First-principles data

With PET-MAD-S 1.6 (machine-learned potential), we obtain for rock-salt lithium chloride (space group Fm-3m, no. 225) (+2% strain along the [111] axis, no transverse cell relaxation) (remark: without LO-TO splitting) a highest Γ-point phonon frequency of 179 cm-1. When LiCl (Fm-3m) is measured, the highest zone-centre phonon is 201 cm⁻¹ (film, far-infrared transmission).
Calculations on GaScAl2O6 (space group Imm2, no. 44) with DFT (PBEsol) (remark: without LO-TO splitting) yield a highest Γ-point phonon frequency of 766 cm-1.